We ran DFT-PBE on ordered Si2.5Ge1.5C (I-4m2) (+2% biaxial strain in the (001) plane) and found that its volume is 17.0 Å³/atom.
When NiCu3 (R-3m) is calculated with DFT-r2SCAN, the density of states within about 0.2 eV of the Fermi level is 0.488 states/eV per atom.
When zincblende InP (F-43m) (-1% biaxial strain in the (001) plane) is calculated with GFN1-xTB (tight binding) (remark: without LO-TO splitting), the highest zone-center phonon frequency is 338 cm-1. In experiments on unstrained InP (zincblende, F-43m), the highest zone-centre phonon is 308.2 cm⁻¹ (4.2 K, quoted from earlier work).
When SrMg2N2 (P-3m1) is calculated with DFT-PBEsol, the mean electronic relative permittivity is 6.217 and the long-wavelength refractive index (mean over directions) is 2.493.
We ran DFT (LDA) on L12 NbZn3 (Pm-3m) and found that its density of states within about 0.2 eV of the Fermi level is 0.341 states/eV per atom and its mean Fermi velocity is 5.544 10⁵ m/s.
We ran HSE06@PBE on In3Ga2AlP6 (Cm) (+2.25% biaxial strain in the (001) plane) and found that its theoretical band gap is 1.70 eV.
When LiAsF6 (R-3) (+2% biaxial strain in the (10-10) plane) is calculated with DFT-PBE, the mean electron effective mass is 1.27 m_e.
We ran DFT-PBEsol on ordered Mg0.75Zn0.25O (Cmmm) (-0.8% uniaxial strain along [010]) and found that its volume is 9.5 Å³/atom.
We ran RPBE on Mg2SnO4 (Pbam) and found that its mean electron effective mass is 0.28 m_e.
We ran rev-vdW-DF2 on Sn3PtSe8 (P-3m1) (-1.6% biaxial strain in the (0001) plane) and found that its volume is 24.4 Å³/atom.
We ran DFT-PBEsol on MgCd5S3Se3 (P3m1) and found that its volume is 26.1 Å³/atom.
We ran PET-OMAD-S (machine-learned potential) on Sn2CGe (P-4m2) and found that its elastic constant C44 is 41.81 GPa.
When CrNbO4 (Cmmm) (+2.25% uniaxial strain along [010]) is calculated with WC, the net magnetic moment is 0.50 μB/atom.
When Mg2Pt (P6222) is calculated with SCAN, the density of states within about 0.4 eV of the Fermi level is 0.329 states/eV per atom.
We ran DFT-PBE on ordered Mg0.5Zn0.5O (P3m1) (+2.4% biaxial strain in the (0001) plane) and found that its lowest optical phonon at the zone centre (negative if imaginary) is 139.7 cm⁻¹ and its mean electronic relative permittivity is 3.840.
When Ni3Ag3Sn2 (P4mm) (at 2 GPa) is calculated with DFT-PBEsol, the density of states within about 0.2 eV of the Fermi level is 0.569 states/eV per atom.